Calculated properties

(100)-oriented In2BAs3 surface (space group Imm2, no. 44), thickness t = 7.8 Å
functional: DFT-PBEsol
computed band gap: 0.5 eV

hexagonal-diamond germanium (space group P63/mmc, no. 194)
functional: PET-OMat-S (machine-learned potential)
cell volume per atom: 24 Å3/atom
lab value: Ge (Fd-3m): volume = 22.63 Å³/atom (diffraction)

Zn2Ga3AlO8 (space group R-3m), neutral Zn vacancy, 28-atom cell, from the pure elements
functional: SevenNet-0+D3(BJ) (machine-learned potential)
defect formation energy: 6.4 eV

ilmenite-type lithium niobate, Pb atom occupying a Li lattice site, sublattice concentration 1/8
functional: DFT-PBE
energy of substitution: 4.0 eV

hP12-tungsten diboride, O atom occupying a B lattice site (site 3 of 3), O doping level: 4.17%
functional: DFT-PBEsol
electronic density of states near the Fermi level (within about 0.4 eV): 0.301 states/eV per atom

YSc2N3 (space group I4/mmm)
functional: RPBE
electronic density of states near the Fermi level (within about 0.2 eV): 0.018 states/eV per atom

ordered Hf0.5Zr0.5Si (space group Pmn21, no. 31)
functional: DFT-PBE
remark: doubtful: it includes the strain energy of another functional's geometry
enthalpy of formation: -0.9 eV atom⁻¹

hafnium silicate (HfSiO4) (space group Cmmm, no. 65), (010) surface plane, thickness t = 12.9 Å
functional: DFT-PBE
E_vac − E_VBM: 7.2 eV

fluorite-type strontium fluoride, O atom occupying a F lattice site, sublattice concentration 1/16
functional: DFT (LDA)
energy of substitution: 4.6 eV

NbVS4 (space group Cmmm, no. 65)
functional: DFT-PBE
remark: doubtful: it includes the strain energy of another functional's geometry
enthalpy of formation: -0.8 eV atom⁻¹

HfZr3Ti2N6 (space group P-3m1), neutral Zr vacancy (site 1 of 2), 48-atom cell
functional: RPBE
electronic density of states near the Fermi level (within about 0.4 eV): 0.327 states/eV per atom

antimony selenide (Sb2Se3) (space group Pnma, no. 62), freestanding sheet, 1L nanosheet
functional: PBE+D3(BJ)
cleavage energy: 0.6 J/m²

VMoS4 (space group P-6m2, no. 187), Cl atom occupying a S lattice site (next to 3 Mo), sublattice concentration 1/16
functional: r²SCAN+D3(BJ)
electronic density of states near the Fermi level (within about 0.4 eV): 0.259 states/eV per atom
spin polarization ratio near the Fermi energy: -36.05 %
total magnetic moment per cell: 3.114 μ_B
maximum atom-resolved spin moment: 0.692 μ_B

hafnium oxide (HfO2) (space group Pca21, no. 29), (100) surface plane, thickness t = 10.4 Å
functional: DFT (LDA)
remark: doubtful: a label or description may not fit the structure that was computed
E_vac − E_VBM: 7.5 eV

ordered Ta0.5Nb0.5Al3 (space group C2/m, no. 12), In atom occupying an Al lattice site (next to 8 Al, 2 Nb and 2 Ta), sublattice concentration 1/36
functional: DFT-r2SCAN
remark: doubtful: it includes the strain energy of another functional's geometry
energy of substitution: 1.2 eV

Pu2C3-type lanthanum sesquicarbide, neutral C self-interstitial, 40-atom simulation cell, La-rich chemical potentials
functional: PBE+D3(BJ)
remark: doubtful: it includes the strain energy of another functional's geometry
defect formation energy: 3.2 eV